r2SCAN meta-GGA run on ZnK₂RbCsAs₂ [#160] finished: ρ = 3.013 g/cm3, mean nearest-neighbour (NN) spacing = 3.013 Å, cell length a = 5.849 Å, lattice constant c = 28.56 Å, average Zn-site bond length (2 nearest neighbors) = 2.285 Å
rVV10 run on CaSr₇P₄ [#160] finished: polycrystalline longitudinal sound velocity = 3.324 km s⁻¹, shear sound speed (polycrystalline) = 1.809 km s⁻¹, elastic Debye temperature θD = 174.7 K
HSE06 hybrid DFT run on antiperovskite ZnNi₃C, +1.6% isotropic strain within the (001) plane finished: electronic density of states near the Fermi level (within about 0.2 eV) = 0.591 states/eV per atom, strain energy = 6.135 meV/atom, average in-plane stress (σxx + σyy)/2 (tensile > 0) = 5.612 GPa
SevenNet-0 (machine-learned potential) run on MgLaLuSiO6 [R3] finished: V/N = 11.0 Å3/atom
DFT (PBEsol) run on MgAg4P2 [P42/mnm] finished: lowest ω_opt(Γ) (< 0 if imaginary) = -65.55 cm-1
MACE-MPA-0 (machine-learned potential) run on TiYN [#129] finished: V/N = 15.8 Å3/atom
HSE06 hybrid DFT run on PbInFe₂ [#44] finished: E_f = 0.11 eV atom⁻¹
DFT (PBEsol) run on Cu4SnSiS6 [Cm], -1.2% biaxial strain in the (001) plane finished: strain energy = 2.520 meV/atom, average in-plane stress (σxx + σyy)/2 (tensile > 0) = -1.848 GPa
DFT-LDA run on YHBr₂ [#194], +1.2% isotropic strain within the (0001) plane finished: V/N = 21.0 Å3/atom
GW (G₀W₀@r2SCAN) run on CdCa₂O₃ [#164], same cell size and shape as Ca₂MgO₃ finished: calculated band-gap energy = 4.75 eV
SevenNet-l3i5 (machine-learned potential) run on LuNaK₂F₆ [#87] (remark: without LO-TO splitting) finished: highest Γ-point phonon frequency = 483 cm-1
r2SCAN meta-GGA run on AlPt₂W [#123] (remark: without LO-TO splitting) finished: highest Γ-point phonon frequency = 324 cm-1
rVV10 run on As₅P₃ [#156], uniaxial strain ε = +3% along [112̄0] finished: V/N = 24.5 Å3/atom
PET-OMAD-S (machine-learned potential) run on Ga2Al3P2Sb3 [R3m] finished: V/N = 25.1 Å3/atom
HSE06 hybrid DFT run on Ag2AuIn [F-43m] (remark: doubtful: it includes the strain energy of another functional's geometry) finished: E_f = -0.13 eV atom⁻¹
r2SCAN meta-GGA run on Al₄PbSb₄S [#160] finished: directionally averaged hole effective mass (harmonic mean) = 0.264 mₑ
DFT (PBEsol) run on Hf₂CaSrO₆ [#26] finished: elastic Debye temperature θD = 501.2 K
HSEsol run on ZnAg₂SiO₄ [#82] finished: average electron effective mass = 0.35 mₑ
PET-OMat-S (machine-learned potential) run on Sb₂AlP₂As [#164] finished: V/N = 21.1 Å3/atom
DD-RSH-CAM run on cotunnite (PbCl₂) [#62] finished: calculated band-gap energy = 5.33 eV; vs experimental value: band gap 4.86 eV (probably a direct gap, at an unstated temperature, from optical spectra, on microcrystals embedded in NaCl)
DFT (PBEsol) run on Na2SnAs2 [P-3m1] finished: lowest ω_opt(Γ) (< 0 if imaginary) = 90.69 cm-1
revTPSS run on AuPt₂Ti₃ [#123] (remark: doubtful: it includes the strain energy of another functional's geometry) finished: E_f = -0.64 eV atom⁻¹
r2SCAN meta-GGA run on CuSr₂O₄ [#139], at p = 16 GPa finished: electronic density of states near the Fermi level (within about 0.2 eV) = 0.169 states/eV per atom
HSE06 hybrid DFT run on MoSrF₆ [#148] finished: maximum spin magnetic moment on a single atom = 1.288 μB
EAM (force field) run on CuNiZr₄ [#123] finished: lowest ω_opt(Γ) (< 0 if imaginary) = 90.76 cm-1
r2SCAN meta-GGA run on ScAgGa2 [P4/mmm] (remark: without LO-TO splitting) finished: highest Γ-point phonon frequency = 245 cm-1
r2SCAN meta-GGA run on CuTa₂ [#69] (remark: without LO-TO splitting) finished: highest Γ-point phonon frequency = 207 cm-1
DFT (PBEsol) run on SnCu₂Te₃ [#44] finished: E_f = -0.09 eV atom⁻¹; vs experimental value: SnCu2Te3 (phase not stated): formation enthalpy -118.7 kJ/mol (298 K, EMF)
DFT-LDA run on Sn2As2Te5 [P-3m1], -2% biaxial strain in the (0001) plane finished: V/N = 28.1 Å3/atom
DFT (PBEsol) run on AlCuPdIr [#216] finished: electronic density of states near the Fermi level (within about 0.2 eV) = 0.377 states/eV per atom, average electron speed at the Fermi level = 5.411 10⁵ m/s, Voigt–Reuss–Hill shear modulus = 79.33 GPa, E_VRH = 212.2 GPa, elastic stiffness c11 = 271.2 GPa, elastic stiffness c12 = 190.2 GPa
PET-MAD-S 1.6 (machine-learned potential) run on KNa2Au3P2 [R-3m], +4.5% shear strain between [1-100] and [0001] (remark: without LO-TO splitting) finished: highest Γ-point phonon frequency = 340 cm-1
DFT (PBEsol) run on SnPd₃Se₅ [#146] finished: elastic stiffness c33 = 96.08 GPa, elastic stiffness c44 = 32.05 GPa, Poisson's ratio (Hill) = 0.351, polycrystalline longitudinal sound velocity = 3.716 km s⁻¹, shear sound speed (polycrystalline) = 1.781 km s⁻¹, elastic Debye temperature θD = 220.9 K